Within LDA, LiAg2 (P2/m) (+1.5% uniaxial strain along [010]) is found to have a longest Li–X distance (X = first-shell neighbor) of 3.176 Å and a mean lateral strain ε_lat of -0.768 %.

Within MACE-MPA-0 (machine-learned potential), SnGe6Si3 (Cm) is found to have a frequency of the lowest Γ-point optical mode (negative values denote imaginary frequencies) of 66.34 cm-1.

CaMg2Sb2 (P-3m1) ((0001) plane strained biaxially by +1.5%) was studied in GGA-PBEsol (remark: without LO-TO splitting), where its highest-frequency Γ mode without LO–TO splitting equals 240 cm-1.

Within LDA (VWN), FeNbS4 (P-6m2) (spins ferromagnetic) is found to have a DOS near EF (about ±0.2 eV) of 0.696 states/eV per atom, a DOS spin polarization near EF of -13.03 % and a largest local magnetic moment (spin contribution) of 1.355 μ_B.

Within HSE, SrCrO4 (I4_1/amd) (in the CaCrO4 lattice) is found to have a computed energy gap of 3.76 eV. When unstrained SrCrO4 (P21/c) is measured, the band gap is 2.44 eV.

Within GGA-PBEsol, InAl4P5 (R3m) (ε_[0001] = -2%, uniaxial) is found to have a volume of 21.4 Å^3/atom.

Within GGA-PBEsol, ZrTi3S8 (P-4m2) (remark: without LO-TO splitting) is found to have a highest-frequency Γ mode without LO–TO splitting of 383 cm-1.

Within r²SCAN, marcasite-type RuSb2 ((001) plane strained biaxially by +2%) is found to have a frequency of the lowest Γ-point optical mode (negative values denote imaginary frequencies) of 90.48 cm-1.

TbV2Fe10 (Immm) was studied in GGA-PBE, where its ΔEf equals -0.07 eV atom⁻¹.

A freestanding sheet of Hf2S3Se was studied in GGA-PBEsol, where its mean distance to the closest neighbouring atom equals 2.543 Å, its out-of-plane distance between the outermost atoms equals 3.054 Å, its length of lattice vector a equals 3.619 Å, its b equals 6.265 Å and its Hf-site bond length averaged over the 6 nearest neighbours equals 2.559 Å.

Li2CaSrH6 (P4/mmm) was studied in GGA-PBEsol, where its elastic stiffness coefficient c33 equals 126.0 GPa and its elastic stiffness coefficient c44 equals 49.31 GPa.

Within PBE+D4+U, CuSiO3 (Ibam) is found to have a net spin moment of 0.20 μB/atom.

Within GGA-PBE, Ga2AlN3 (R3) (remark: without LO-TO splitting) is found to have a highest-frequency Γ mode without LO–TO splitting of 676 cm-1.

Within MACE-MPA-0 (machine-learned potential), SrCaCo2O5 (Pmmm) ((001) plane strained biaxially by -0.8%) is found to have a strain energy of 1.208 meV/atom and an average in-plane stress (σxx + σyy)/2 (tensile > 0) of -1.960 GPa.

Sr4Te3Se (Pm-3m) was studied in GGA-PBEsol, where its volume equals 34.6 Å^3/atom.

FeB-type YCu (Pnma) was studied in GGA-PBEsol, where its volume equals 20.7 Å^3/atom.

CdZnSe2 (Cm) (-2.4% biaxial strain in the (001) plane) was studied in GGA-PBEsol, where its length of lattice vector a equals 14.93 Å, its b equals 4.029 Å, its unit cell dimension c equals 7.291 Å, its density equals 5.660 g/cm^3, its mean distance to the closest neighbouring atom equals 2.478 Å and its minimum first-shell distance around Se equals 2.429 Å.

HfTa2Nb2N5 (R3m) was studied in GGA-PBEsol (remark: doubtful: it includes the strain energy of another functional's geometry), where its ΔEf equals -1.31 eV atom⁻¹.

Within GGA-PBEsol, CaMg2Bi2 (P-3m1) (ε_[0001] = -1.5%, uniaxial) is found to have a hole effective mass mh* harmonically averaged over directions of 0.100 m₀, a strain energy of 1.223 meV/atom and an axial stress under uniaxial loading (tensile positive) of -0.808 GPa. Experimentally, unstrained CaMg2Bi2 (P-3m1) has a hole mass of 0.46 m_e (single crystal, density-of-states mass from room-temperature Seebeck and Hall data).

TaW2MoN4 (P-3m1) ((0001) plane strained biaxially by -2.4%) was studied in GGA-PBE, where its DOS near EF (about ±0.2 eV) equals 0.404 states/eV per atom.

Ge4WSiO8 (P2/m) was studied in GGA-PBEsol, where its density equals 5.775 g/cm^3, its mean distance to the closest neighbouring atom equals 1.908 Å, its length of lattice vector a equals 7.928 Å, its b equals 2.790 Å, its unit cell dimension c equals 8.195 Å and its cell angle beta (conventional cell) equals 90.83 deg.

Within LDA, zinc-blende HfC (F-43m) is found to have a volume of 15.3 Å^3/atom.

K2MnV2O7 (P-42_1m) was studied in PBE+U, where its ΔEf equals -2.40 eV atom⁻¹.

Ti4TaNb2Al9 (Pmmm) (+3% biaxial strain in the (010) plane) was studied in LDA, where its longest Ti–X distance (X = first-shell neighbor) equals 2.879 Å and its ε⊥ (normal to the (010) plane) equals -1.548 %.